Computed values

Q: What does HSE06@PBE give for trigonal WSeTe (space group #156)?
A: The calculated direct gap E<sub>g</sub>,dir is 0.743 eV.

Task: estimate the r2SCAN result for ZrHf3Si4 (space group Cmc21) (Cmc21 order with 50% unlike pairs).
Answer: V/N 17.1 Å³/atom

Task: estimate the PBEsol result for cubic perovskite BiAlO<sub>3</sub> (space group #221) (2 GPa).
Answer: V/N 10.5 Å³/atom

Q: What does HSE06@PBE give for WMoS3Te (space group P3m1) (+1.6% biaxial strain in the (0001) plane)?
A: The calculated energy band gap is 0.56 eV.

Task: estimate the r2SCAN result for triclinic Sr<sub>4</sub>CrMo<sub>2</sub>O<sub>12</sub> (space group #1).
Answer: largest local magnetic moment (spin contribution) 2.000 μB

Task: estimate the PBE+U result for monoclinic Ba<sub>2</sub>SrMn<sub>6</sub>O<sub>15</sub> (space group #12).
Answer: largest local magnetic moment (spin contribution) 3.340 μB

Task: estimate the PBEsol result for orthorhombic TiNbN<sub>2</sub> (space group #25) (remark: without LO-TO splitting).
Answer: highest Γ-point phonon frequency 581 cm-1

Q: What does PBEsol give for trigonal MgCdZn<sub>4</sub>O<sub>6</sub> (space group #156)?
A: The CBM effective mass is 0.14 mₑ.

Q: What does PBE give for rhombohedral KInBrI (space group #160) (1.5 GPa)?
A: The hole effective mass (harmonic mean over directions) is 0.998 mₑ.

Task: estimate the LDA result for tetradymite-type Sb<sub>2</sub>SeTe<sub>2</sub> (space group #166) (+1% biaxial strain parallel to (0001)).
Answer: V/N 29.7 Å³/atom
Measurements on unstrained Sb2SeTe2 (R-3m) find a volume of 30.32 Å³/atom (302 K, diffraction).

Q: What does MS2 give for tetragonal BaPbTi<sub>2</sub>O<sub>6</sub> (space group #99) (remark: doubtful)?
A: The V/N is 12.4 Å³/atom.

Q: What does PBE give for tetragonal InGaN<sub>2</sub> (space group #115) (remark: without LO-TO splitting)?
A: The highest Γ-point phonon frequency is 588 cm-1.

Task: estimate the PBE result for trigonal NbMoAl<sub>10</sub> (space group #149) (remark: doubtful).
Answer: near-Fermi-level density of states (DOS, window half-width ≈ 0.4 eV) 0.325 states/eV per atom

Task: estimate the MACE-MPA-0 (machine-learned potential) result for hexagonal Ta<sub>3</sub>PbS<sub>6</sub> (space group #193).
Answer: bulk modulus B 69 GPa

Task: estimate the PBE result for hexagonal TiCoSi (space group #189).
Answer: lattice parameter a 6.023 Å, lattice constant c 3.715 Å, density 5.757 g/cm^3, avg. NN distance r<sub>NN</sub> 2.415 Å, min. Si–1NN distance 2.329 Å and longest Si–neighbour distance in the first coordination sphere 2.616 Å

Q: What does r2SCAN give for rutile-type nickel fluoride?
A: The Voigt–Reuss–Hill shear modulus is 42.80 GPa, the VRH Young's modulus is 115.7 GPa, the largest local magnetic moment (spin contribution) is 1.739 μB, the VRH Poisson's ratio is 0.352 and the polycrystalline P-wave velocity is 6.205 km/s.
Experiment gives it a shear modulus of 45.9 GPa (rutile, 300 K, Hill average from single-crystal elastic constants, ultrasonic pulse), an ordered moment of 2 μB (tetragonal, for Ni, 23 K), a Poisson's ratio of 0.331 (rutile, 300 K, Hill average from single-crystal elastic constants, ultrasonic pulse) and a longitudinal speed of sound of 6.147 km/s (rutile, 300 K, isotropic Hill average from single-crystal elastic constants, ultrasonic pulse).

Task: estimate the PBE+U result for rhombohedral Fe<sub>3</sub>Co<sub>3</sub>O<sub>8</sub> (space group #166).
Answer: V/N 10.7 Å³/atom

Q: What does PBE0@PBE give for tetragonal AlGaB<sub>2</sub>As<sub>4</sub> (space group #111) (in the AlGaB<sub>2</sub>P<sub>4</sub> lattice)?
A: The calculated energy band gap is 1.59 eV.

Task: estimate the rSCAN result for PbO-type iron telluride.
Answer: near-Fermi-level density of states (DOS, window half-width ≈ 0.2 eV) 0.554 states/eV per atom, mean carrier speed at the Fermi energy 4.014 10⁵ m/s, spin polarisation near the Fermi level 29.78 % and largest local magnetic moment (spin contribution) 2.551 μB
When it is measured, the ordered moment is 2 μB (for Fe).

Task: estimate the PBEsol result for CuMnV2S7 (space group C2).
Answer: enthalpy of formation -0.48 eV atom⁻¹

Task: estimate the PET-OMAD-S (machine-learned potential) result for Al2PAs (space group R3m) (at 1.5 GPa).
Answer: V/N 21.2 Å³/atom

Task: estimate the PBEsol result for RuNiAl2 (space group Cmmm) (+1% uniaxial strain along [100]).
Answer: lattice parameter a 5.795 Å, b lattice parameter 11.53 Å, lattice constant c 3.015 Å, density 7.046 g/cm^3, avg. NN distance r<sub>NN</sub> 2.512 Å and min. Ni–1NN distance 2.511 Å

Task: estimate the rigid-ion Morse (force field) result for sillimanite (Al<sub>2</sub>SiO<sub>5</sub>) (space group #62) (-1.5% biaxial strain parallel to (100)).
Answer: V/N 9.9 Å³/atom
In experiments on unstrained Al2SiO5 (Pnma), the volume is 10.38 Å³/atom (298 K, diffraction).

Q: What does PBE give for monoclinic CoVAsO<sub>6</sub> (space group #9) (remark: doubtful: it includes the strain energy of another functional's geometry)?
A: The enthalpy of formation is -1.42 eV atom⁻¹.